First-principles data

[DFT-PBE] Cd4Al6O12S (space group I-43m), -3% uniaxial strain along [111]: a-axis length = 8.914 Å, mass per unit volume = 3.923 g/cm3, average nearest-neighbor distance = 1.880 Å, min. O–1NN distance = 1.762 Å, longest O bond length in the first coordination shell = 1.774 Å, average lateral strain = 0.980 %; vs observed: unstrained Cd4Al6O12S (I-43m): a = 8.82 Å (powder)
[SevenNet-l3i5 (machine-learned potential)] Cd1 Mg1 O3 Zn1 (space group #8): GH = 31.54 GPa, Young's modulus (Voigt–Reuss–Hill average) = 86.36 GPa
[DFT-PBEsol] Li2AgBi (space group F-43m), +1% uniaxial strain along [001]: V/N = 19.0 Å^3/atom; vs observed: unstrained Li2AgBi (F-43m): volume 19.10 Å³/atom (diffraction)
[DFT (LDA)] Co1 Sb1 Zr1 (space group #216), keeping the ZrCoBi lattice (remark: without LO-TO splitting): highest phonon wavenumber at q = 0 (without LO–TO splitting) = 219 cm⁻¹
[DFT (LDA)] Fe4 Pt1 (space group #139): magnetization M = 2.15 μB per atom
[DFT-PBEsol] CsCl-type CsBr (space group Pm-3m): formation energy = -1.91 eV per atom; vs observed: formation enthalpy -408.8 kJ/mol, or -2.118 eV/atom (CsCl type, 298 K)
[DFT (r2SCAN)] AlB2-type yttrium diboride: density of states N(E) averaged over approximately EF ± 0.2 eV = 0.285 states/eV per atom, avg. Fermi velocity vF = 6.529 10⁵ m/s, GH = 157.7 GPa, Young's modulus (Voigt–Reuss–Hill average) = 360.0 GPa, elastic stiffness coefficient c11 = 370.2 GPa, elastic stiffness coefficient c12 = 48.84 GPa
[DFT-PBEsol] As3 O14 P1 Si2 (space group #1), +1% biaxial strain parallel to (001): calculated smallest valence-to-conduction band gap at the same k-point = 2.575 eV
[DFT-PBE] In1 N3 Sc2 (space group #164), (0001) in-plane biaxial strain of +3%, no out-of-plane cell relaxation: strain-induced change in total energy = 28.97 meV atom⁻¹, direction-averaged in-plane stress σip (positive for tension) = 12.61 GPa
[PET-OMAD-S (machine-learned potential)] β-tungsten diphosphide, -1.2% strain applied along the [100] axis: strain-induced change in total energy = 1.514 meV atom⁻¹, uniaxial normal stress (compression negative) = -2.769 GPa
[PET-OMat-S+D3(BJ) (machine-learned potential)] Mo1 O4 W1 (space group #187), (0001) in-plane biaxial strain of -3%, no out-of-plane cell relaxation: strain-induced change in total energy = 50.91 meV atom⁻¹, direction-averaged in-plane stress σip (positive for tension) = -24.63 GPa
[vdW-DF-cx] Hf1 O4 Sn1 (space group #115): lowest optical phonon frequency at Γ (imaginary shown as negative) = 33.47 cm⁻¹
[rSCAN] Al2 Ga3 In1 N6 (space group #8), +2% strain applied along the [010] axis: harmonic mean of the directional hole effective masses = 0.534 m_0
[rev-vdW-DF2] Mo2 S1 Te3 (space group #156), +2% biaxial strain parallel to (0001): a-axis length = 3.507 Å, unit-cell parameter c = 13.45 Å, mass per unit volume = 7.033 g/cm3, average nearest-neighbor distance = 2.645 Å, min. Mo–1NN distance = 2.474 Å, longest Mo bond length in the first coordination shell = 2.746 Å
[r²SCAN+rVV10] As1 Br3 Cu1 Rb4 (space group #187): density of states N(E) averaged over approximately EF ± 0.2 eV = 0.242 states/eV per atom
[PET-MAD-S 1.6+D3(BJ) (machine-learned potential)] Cu1 K5 S3 (space group #189): elastic stiffness coefficient c11 = 35.32 GPa, elastic stiffness coefficient c12 = 27.89 GPa, elastic stiffness coefficient c13 = -0.60 GPa, elastic stiffness coefficient c33 = 30.26 GPa, elastic stiffness coefficient c44 = -1.62 GPa
[SevenNet-0 (machine-learned potential)] Mo1 O9 W2 (space group #65): V/N = 14.4 Å^3/atom
[SCAN] Ga1 Sn1 V6 (space group #200), AFM stacking of FM (111) layers: magnetization M = 0.31 μB per atom
[hybrid DFT (HSE06)] Bi2O2S (bismuth oxysulfide) (space group #139): calculated smallest valence-to-conduction band gap at the same k-point = 2.273 eV
[PBE+rVV10L] Cd1 I4 Pb1 (space group #166): harmonic mean of the directional hole effective masses = 1.121 m_0
[DFT-PBEsol] CdZnSSe (space group P3m1), -1.6% uniaxial strain along [0001] (remark: without LO-TO splitting): highest phonon wavenumber at q = 0 (without LO–TO splitting) = 284 cm⁻¹
[PET-OMat-S (machine-learned potential)] N2 Ti1 Zr1 (space group #12): formation energy = -1.75 eV per atom
[DFT (LDA)] GePb2C2Sn (space group P3m1): density of states N(E) averaged over approximately EF ± 0.2 eV = 0.400 states/eV per atom
[MACE-MPA-0 (machine-learned potential)] N3 Nb1 Ta1 V1 (space group #6): GH = 131.0 GPa, Young's modulus (Voigt–Reuss–Hill average) = 346.0 GPa, Voigt-Reuss-Hill Poisson ratio ν_VRH = 0.321, polycrystalline longitudinal sound velocity = 7.092 km/s, isotropic aggregate VS = 3.643 km/s, elastic-constant Debye temperature TD = 558.5 K